According to DFT-PBE, WReS₄ in P-6m2, No. 187 has a magnetic moment of 0.10 μB/atom.
At the DFT-PBE level, Ba₂HgFeS₄ in P4/mmm, No. 123 ((110) in-plane biaxial strain of -0.5%) shows a magnetic moment of 0.40 μB/atom.
At the DFT-PBE level, V₅Pd₉P₇ in Amm2, No. 38 shows a magnetic moment of 0.21 μB/atom.
According to optB88-vdW, LaNi₄Au in P-6m2, No. 187 has a magnetic moment of 0.15 μB/atom.
According to DFT-PBEsol, VPtSe₄ in P-3m1, No. 164 has a magnetic moment of 0.20 μB/atom.
At the PBE+U level, Li2FeGe2O6 in Fdd2 shows a magnetic moment of 0.36 μB/atom.
According to DFT-PBE, FePtAuNi in Pmmm, No. 47 has a magnetic moment of 0.00 μB/atom.
At the DFT-PBEsol level, IrCoAl₂ in P4/mmm, No. 123 (+1.6% axial strain in the [100] direction) shows a magnetic moment of 0.05 μB/atom.
According to DFT (LDA), NaSc₂FeO₆ in R-3, No. 148 (lattice parameters set to NaLa₂FeO₆ values) has a magnetic moment of 0.30 μB/atom.
At the DFT (LDA) level, VHfTaSe₆ in P3m1, No. 156 shows a magnetic moment of 0.09 μB/atom.
According to DFT-PBEsol, MnFeSi₄ in I422, No. 97 (lattice parameters set to MnFeGe₄ values) has a magnetic moment of 0.39 μB/atom.
At the r²SCAN+rVV10 level, Cr₃PbP in P-42₁m, No. 113 (remark: doubtful) shows a magnetic moment of 0.15 μB/atom.
At the hybrid DFT (HSE06) level, Ni₄TiPbO₈ in F-43m, No. 216 (remark: not the ground state) shows a magnetic moment of 0.57 μB/atom.
According to DFT-PBEsol, an ultrathin sheet of chromium triiodide has a magnetic moment of 0.75 μB/atom.
At the DFT-PBE level, manganese sulfide in Cmc2₁, No. 36 (-0.75% axial strain in the [100] direction) shows a magnetic moment of 0.00 μB/atom.
According to DFT-PBE, V2TaNbO8 in Immm (spins alternating (110) planes) has a magnetic moment of 0.00 μB/atom.
According to DFT (LDA), Co₅Ge₂Si₃ in P4/mmm, No. 123 has a magnetic moment of 0.20 μB/atom.
According to rev-vdW-DF2, La2NiSiO6 in P4/mmm (at 6 GPa) has a magnetic moment of 0.05 μB/atom.
At the DFT-PBEsol level, PdCo₄ in I4/mmm, No. 139 shows a magnetic moment of 1.38 μB/atom.
According to DFT (r2SCAN), Co₄AlGe₃ in R3, No. 146 has a magnetic moment of 0.38 μB/atom.
At the DFT-PBE level, Pb₂RuTaO₆ in Pmm2, No. 25 shows a magnetic moment of 0.10 μB/atom.
According to DFT-PBE, CoCu₃ in Cmme, No. 67 has a magnetic moment of 0.43 μB/atom.
At the DFT-PBE level, Ti₃Co₂Si₃ in P6₃/mcm, No. 193 shows a magnetic moment of 0.00 μB/atom.
At the LAK level, barium iron tantalate in P4/mmm, No. 123 shows a magnetic moment of 0.49 μB/atom.
According to DFT (LDA), TiVO₄ in I-4m2, No. 119 ((001) in-plane biaxial strain of +1.5%, no out-of-plane cell relaxation) has a magnetic moment of 0.14 μB/atom.
According to DFT (LDA), LaMnSbO in P4/nmm (remark: not the ground state) has a magnetic moment of 0.79 μB/atom.
At the DFT-PBEsol level, LaNdH₆ in R-3m, No. 166 shows a magnetic moment of 0.39 μB/atom.
According to LAK, FeCo₂NiB₂ in Cm, No. 8 ((010) in-plane biaxial strain of +2%) has a magnetic moment of 0.98 μB/atom.
According to DFT (LDA), FeCoPtNi in P2/m, No. 10 has a magnetic moment of 1.28 μB/atom. Experimentally, Fe0.25Co0.25Ni0.25Pt0.25 (alloy, Fm-3m) has a saturation moment per atom of 1.464 μB (magnetization isotherm at 50 K).
At the DFT (r2SCAN) level, CrVO4-type PVO4 in Cmcm (-1.2% uniaxial strain along [100]) (remark: not the ground state) shows a magnetic moment of 0.33 μB/atom.
According to PBE+U, TlMnW₂O₈ in P2/c, No. 13 has a magnetic moment of 0.38 μB/atom.
At the DFT-PBE level, iron monoboride in I4₁/amd, No. 141 shows a magnetic moment of 0.68 μB/atom. Measurements on FeB (Pnma) find a saturation moment per atom of 0.56 μB (extrapolated to 0 K).